HgZnSeTe (space group No. 160) was studied in vdW-DF-cx (remark: without LO-TO splitting), where its top optical phonon equals 210 cm⁻¹.
rock-salt GeSe (pressure: 1 GPa) was studied in MACE-MPA-0 (machine-learned potential), where its volume equals 22.3 Å³ per atom. In the lab, GeSe (Pnma) at ambient pressure shows a volume of 22.57 Å³/atom (diffraction).
Ba2TaTiO6 (space group P4/mmm) was studied in MACE-MPA-0 (machine-learned potential) (remark: without LO-TO splitting), where its top optical phonon equals 485 cm⁻¹.
NbMoS2Se2 (space group No. 156) (-1.6% (0001) biaxial strain) was studied in PBE+D3(BJ), where its volume equals 18.7 Å³ per atom.
Within GGA-PBEsol, MgZnO2 (space group No. 5) is found to have an energy of formation of -2.09 eV per atom.
Within SevenNet-0 (machine-learned potential), Pb2FeNbO6 (space group No. 123) (+0.5% (100) biaxial strain) is found to have an energy relative to the unstrained cell of 0.549 meV/atom and a mean in-plane stress, positive in tension of 1.315 GPa.
VMn (space group No. 221) was studied in GGA-PBEsol, where its density equals 7.631 g/cm³, its mean distance to the nearest neighbour equals 2.464 Å, its lattice constant a equals 2.846 Å and its mean distance from the V site to its 8 nearest neighbours equals 2.464 Å. As measured, it has a = 2.904 Å (powder, X-ray Debye-Scherrer).
Within MACE-MPA-0 (machine-learned potential), Hf3ZrO8 (space group No. 25) (+2.4% (100) biaxial strain) is found to have an energy relative to the unstrained cell of 8.491 meV/atom and a mean in-plane stress, positive in tension of 4.638 GPa.
Within rev-vdW-DF2, In2B2N3P (space group Pmm2) is found to have a volume of 15.4 Å³ per atom.
Within GGA-PBEsol, CdZn4Se5 (space group No. 119) (-3% (100) biaxial strain) is found to have a hole mass (harmonic mean over directions) of 0.221 m_e, an energy relative to the unstrained cell of 15.33 meV/atom and a mean in-plane stress, positive in tension of -3.366 GPa.
Ge4S3Se5 (space group No. 5) (+2% (001) biaxial strain) was studied in optB88-vdW, where its calculated smallest direct gap equals 1.616 eV.
NaAgSe (space group No. 129) was studied in r²SCAN, where its calculated band gap equals 0.73 eV.
Within PBEsol+D3(BJ), NaCdHBr2 (space group No. 47) is found to have a hole mass (harmonic mean over directions) of 0.744 m_e.
α-BeSO4 was studied in LDA, where its energy of formation equals -2.23 eV per atom. Experimentally, it has a formation enthalpy of -288.05 kcal/mol, or -2.0818 eV/atom (α, 298 K).
A 2D sheet of Hf3TiSSe7 (under an in-plane biaxial strain of +1%) was studied in LDA, where its ionization potential equals 5.69 eV.
GaAl (space group No. 166) (-1% (0001) biaxial strain) was studied in GGA-PBEsol, where its calculated band gap equals 0.00 eV.
Within PBE0@PBE, LiBS2 (space group No. 160) (pressure: 4 GPa) is found to have a calculated band gap of 2.53 eV.
Nb2CSi (space group No. 26) was studied in r²SCAN, where its volume equals 14.2 Å³ per atom.
Within GGA-PBEsol, a 2D sheet of PtSSe (under an in-plane biaxial strain of +0.8%) (remark: doubtful) is found to have an ionization potential of 5.62 eV.
Ga3B3N5As (space group No. 8) was studied in HSE06@PBE, where its calculated band gap equals 1.53 eV.
Within MACE-MPA-0 (machine-learned potential), MgCd2S2Se (space group No. 156) (-2.4% (11-20) biaxial strain) is found to have a volume of 25.9 Å³ per atom.
BiNbO4 (space group P-4m2) was studied in GGA-PBE, where its hole mass (harmonic mean over directions) equals 0.682 m_e.
A sheet of NbS2 was studied in GFN1-xTB (tight binding), where its density of states within about 0.2 eV of the Fermi level equals 1.173 states/eV per atom.
Within LDA, K2CdSe2O6 (space group R-3m) (+1% biaxial strain in the (0001) plane) is found to have a calculated smallest direct gap of 3.403 eV.